When Sc6BSnSi (P-6, No. 174) is calculated with PET-OMat-S (machine-learned potential), the elastic tensor component C44 is 58.92 GPa. We ran PET-OMat-S+D3(BJ) (machine-learned potential) on ordered AlTe0.25Se0.5S0.25 (P3m1, No. 156) and found that its elastic tensor component C44 is 6.10 GPa and its Hill-averaged Poisson ratio is 0.263. We ran PET-OMat-S+D3(BJ) (machine-learned potential) on ZrHf2S4Se2 (P3m1, No. 156) and found that its elastic tensor component C44 is 14.80 GPa and its Hill-averaged Poisson ratio is 0.221. We ran DFT-r2SCAN on rock-salt lanthanum monosulfide and found that its elastic tensor component C44 is 24.18 GPa, its Hill-averaged Poisson ratio is 0.288, its longitudinal sound velocity vl (polycrystalline) is 5.039 km s⁻¹, its shear sound speed (polycrystalline) is 2.751 km s⁻¹ and its Debye temperature (elastic) is 310.2 K. Experiment gives it a Debye temperature of 276 K (calorimetric, low-temperature specific heat). When MoCu5 (P6322, No. 182) is calculated with PET-MAD-S 1.6 (machine-learned potential), the elastic tensor component C44 is 32.15 GPa, the Hill-averaged Poisson ratio is 0.358, the longitudinal sound velocity vl (polycrystalline) is 5.003 km s⁻¹, the shear sound speed (polycrystalline) is 2.352 km s⁻¹ and the Debye temperature (elastic) is 341.3 K. When Co4PtNi2Al (R-3m) is calculated with EAM (force field), the elastic tensor component C44 is 47.16 GPa. When Cs5AgTe3 (P-62m, No. 189) is calculated with DFT-PBEsol, the elastic tensor component C44 is -2.07 GPa. When ordered Ta0.8Nb0.2C (P-6m2, No. 187) is calculated with PET-MAD-S 1.6 (machine-learned potential), the elastic tensor component C44 is 48.73 GPa, the Hill-averaged Poisson ratio is 0.304, the longitudinal sound velocity vl (polycrystalline) is 5.325 km s⁻¹, the shear sound speed (polycrystalline) is 2.823 km s⁻¹ and the Debye temperature (elastic) is 415.0 K. When Ga2AlBi3 (P63mc, No. 186) is calculated with DFT-PBE (remark: doubtful), the elastic tensor component C44 is 17.51 GPa, the Hill-averaged Poisson ratio is 0.258, the longitudinal sound velocity vl (polycrystalline) is 3.151 km s⁻¹, the shear sound speed (polycrystalline) is 1.800 km s⁻¹ and the Debye temperature (elastic) is 184.8 K. We ran MACE-MPA-0 (machine-learned potential) on EuSiSb2 (P3m1, No. 156) and found that its elastic tensor component C44 is 1.15 GPa and its Hill-averaged Poisson ratio is 0.432. We ran MACE-MPA-0 (machine-learned potential) on Cr3TiSi4 (R3, No. 146) and found that its elastic tensor component C44 is 85.63 GPa. When HgAsSe2 (R-3m) is calculated with DFT-PBE, the elastic tensor component C44 is -10.13 GPa. When wurtzite AlAs (P63mc) is calculated with MACE-MPA-0 (machine-learned potential), the elastic tensor component C44 is 29.12 GPa, the Hill-averaged Poisson ratio is 0.323, the hardness (Vickers, empirical estimate) is 5.205 GPa, the longitudinal sound velocity vl (polycrystalline) is 6.046 km s⁻¹, the shear sound speed (polycrystalline) is 3.095 km s⁻¹ and the Debye temperature (elastic) is 360.3 K. Experiment gives AlAs (F-43m) a longitudinal speed of sound of 5.7 km/s (approximate, derived from GaAs/AlAs superlattice line frequencies with elastic model, along growth axis, Raman folded acoustic phonons). Experiment gives AlAs (sphalerite, F-43m) a Debye temperature of 417 K. Experiment gives AlAs (zincblende, F-43m) a Poisson's ratio of 0.26 and a Vickers hardness of 5 GPa. When SiNbCN (P4/mmm, No. 123) is calculated with MACE-MPA-0 (machine-learned potential), the elastic tensor component C44 is 43.44 GPa, the Hill-averaged Poisson ratio is 0.354, the longitudinal sound velocity vl (polycrystalline) is 7.780 km s⁻¹, the shear sound speed (polycrystalline) is 3.700 km s⁻¹ and the Debye temperature (elastic) is 563.0 K. When ordered Hg0.5Zn0.5S0.75Se0.25 (P3m1, No. 156) is calculated with Stillinger-Weber (force field), the elastic tensor component C44 is 24.69 GPa, the Hill-averaged Poisson ratio is 0.342, the longitudinal sound velocity vl (polycrystalline) is 4.237 km s⁻¹, the shear sound speed (polycrystalline) is 2.077 km s⁻¹ and the Debye temperature (elastic) is 243.9 K. We ran PET-MAD-S 1.6 (machine-learned potential) on Mg3Pb5S7Se (R3m, No. 160) and found that its elastic tensor component C44 is 44.30 GPa, its Hill-averaged Poisson ratio is 0.272, its longitudinal sound velocity vl (polycrystalline) is 4.101 km s⁻¹, its shear sound speed (polycrystalline) is 2.296 km s⁻¹ and its Debye temperature (elastic) is 265.5 K. We ran DFT-r2SCAN on Sn2SbBr (P-6m2, No. 187) and found that its elastic tensor component C44 is 16.13 GPa, its Hill-averaged Poisson ratio is 0.321, its longitudinal sound velocity vl (polycrystalline) is 3.128 km s⁻¹, its shear sound speed (polycrystalline) is 1.605 km s⁻¹ and its Debye temperature (elastic) is 168.5 K. We ran PET-OMAD-S (machine-learned potential) on Ti4HfCN4 (R3m, No. 160) and found that its elastic tensor component C44 is 194.3 GPa, its Hill-averaged Poisson ratio is 0.231, its longitudinal sound velocity vl (polycrystalline) is 7.991 km s⁻¹, its shear sound speed (polycrystalline) is 4.725 km s⁻¹ and its Debye temperature (elastic) is 727.0 K. We ran DFT-PBE on ZnCd3Se4 (P-43m) and found that its elastic tensor component C44 is 24.65 GPa, its Hill-averaged Poisson ratio is 0.336, its longitudinal sound velocity vl (polycrystalline) is 3.669 km s⁻¹, its shear sound speed (polycrystalline) is 1.822 km s⁻¹ and its Debye temperature (elastic) is 200.2 K. When In2GaSb3 (P3m1, No. 156) is calculated with MACE-MPA-0 (machine-learned potential), the elastic tensor component C44 is 16.72 GPa, the Hill-averaged Poisson ratio is 0.305, the hardness (Vickers, empirical estimate) is 2.929 GPa, the longitudinal sound velocity vl (polycrystalline) is 3.575 km s⁻¹, the shear sound speed (polycrystalline) is 1.894 km s⁻¹ and the Debye temperature (elastic) is 194.5 K. When ordered InP0.4As0.4Sb0.2 (R3m, No. 160) is calculated with SevenNet-0 (machine-learned potential), the elastic tensor component C44 is 13.44 GPa, the Hill-averaged Poisson ratio is 0.334, the hardness (Vickers, empirical estimate) is 2.366 GPa, the longitudinal sound velocity vl (polycrystalline) is 3.510 km s⁻¹, the shear sound speed (polycrystalline) is 1.753 km s⁻¹ and the Debye temperature (elastic) is 189.4 K. We ran SevenNet-0 (machine-learned potential) on Cs4NiAs2Cl12 (R-3m) and found that its elastic tensor component C44 is 2.24 GPa. We ran GFN1-xTB (tight binding) on SnGe7Si4 (P3m1) and found that its elastic tensor component C44 is 23.49 GPa. We ran SevenNet-l3i5 (machine-learned potential) on Cu2InAlO4 (P-3m1) and found that its elastic tensor component C44 is 27.78 GPa, its Hill-averaged Poisson ratio is 0.354, its longitudinal sound velocity vl (polycrystalline) is 6.096 km s⁻¹, its shear sound speed (polycrystalline) is 2.900 km s⁻¹ and its Debye temperature (elastic) is 422.5 K.